DFT results

hexagonal KMo3S3 (space group #176), W atom occupying a Mo lattice site, 1 in 12 by PET-OMat-S (machine-learned potential) → substitution energy E_sub 0.5 eV
(10-10)-oriented hexagonal Al2C3Cs3Nb surface (space group #189), 5.4 Å film by PBE → WF 1.8 eV
TiTaGe2 (space group Amm2), (010) surface, 7.5 Å film by r2SCAN (remark: doubtful: it includes the strain energy of another functional's geometry) → E_surf 1.7 J/m^2
monoclinic HfSSe (space group #12), 2D slab, 2 layers by PBE+D3(BJ) → energy of cleavage 0.4 J/m^2
tetragonal Al3AuLa (space group #107), Zn atom occupying an Al lattice site (4-fold site), 1 in 15 by PBEsol → substitution energy E_sub 0.5 eV
tetragonal MoOS (space group #129), 2D slab, 1 layer by PBE+D3(BJ) → ΔHf -0.8 eV per atom
RuRh3 (space group Pm-3m) by PBE → ΔHf 0.0 eV per atom
trigonal Al2Ga2N3P (space group #156), neutral Li interstitial, 32-atom cell, from the pure elements by MACE-MPA-0 (machine-learned potential) → formation energy E_f 1.0 eV
(11-20)-oriented rhombohedral CHf2N3Zr2 surface (space group #160), 8.1 Å film by PBEsol → average nearest-neighbor distance 2.170 Å, slab thickness between the outermost nuclei 6.474 Å, shortest nearest-neighbor distance 2.101 Å
orthorhombic tantala (Ta2O5) (space group #59), N atom occupying an O lattice site (site 3 of 3), 5% N by HSE06@PBE (remark: doubtful) → theoretical largest spacing between adjacent energy levels near the Fermi level 2.430 eV [experiment: undoped Ta2O5 (Amm2): band gap = 4.0 eV (powder, diffuse reflectance)]
In2PAs (space group R-3m) by MS2 → theoretical band gap 0.0 eV
cubic Fe2Lu (space group #227), Cu atom occupying a Fe lattice site, 1 in 16 by PBEsol → electronic density of states near the Fermi level (within about 0.4 eV) 0.954 states/eV per atom, spin polarization P close to the Fermi level -12.60 %, total spin moment per cell 22.67 μ_B, maximum site-projected spin moment 1.748 μ_B
tetragonal C3Ge2Si4Sn (space group #119) by PBEsol → atomic volume 15 Å³ per atom
cubic Al3GaP4 (space group #215) by PBEsol → volumetric mass density 2.796 g/cc, average nearest-neighbor distance 2.365 Å, a 5.463 Å, average distance from Al to its 4 nearest neighbors 2.366 Å
InGa2PSb2 (space group Imm2), (010) surface, 8.6 Å film by WC → ionization energy 4.4 eV
(11-20)-oriented trigonal STeZn2 surface (space group #156), 6.1 Å film by HSE03 → ionization energy 6.0 eV
monoclinic lithium nickel oxide (LiNiO2) (space group #12) by LDA → electronic density of states near the Fermi level (within about 0.2 eV) 0.432 states/eV per atom, average Fermi velocity 1.547 10⁵ m/s, spin polarization P close to the Fermi level 94.47 %, maximum site-projected spin moment 0.687 μ_B
monoclinic indium tantalate by PBEsol → atomic volume 12 Å³ per atom [experiment: volume = 11.98 Å³/atom (diffraction)]
orthorhombic GeSiZr (space group #22) by AM05 → electronic density of states near the Fermi level (within about 0.4 eV) 0.351 states/eV per atom
mercury sulfide (HgS), (110)-oriented film, about 10 Å thick, with Se for the outermost S by HSE06@PBE → theoretical direct band gap 1.191 eV
galena (lead(II) sulfide) (space group #225), (001) facet, 11.8 Å film by WC → electron affinity 3.2 eV [experiment: PbS (Fm-3m): electron affinity = 4.6 eV (300 K)]
ZrNBr (space group Pmmn), sheet, 2 layers by PBE+D3(BJ) → average nearest-neighbor distance 2.346 Å, vertical height h between the lowest and highest atoms 14.64 Å, mean interlayer d-spacing 8.686 Å
(001)-oriented orthorhombic AgCa surface (space group #63), 4.7 Å film by PBE → WF 3.2 eV
LiAuCu (space group Imma) by PBE → electronic density of states near the Fermi level (within about 0.4 eV) 0.302 states/eV per atom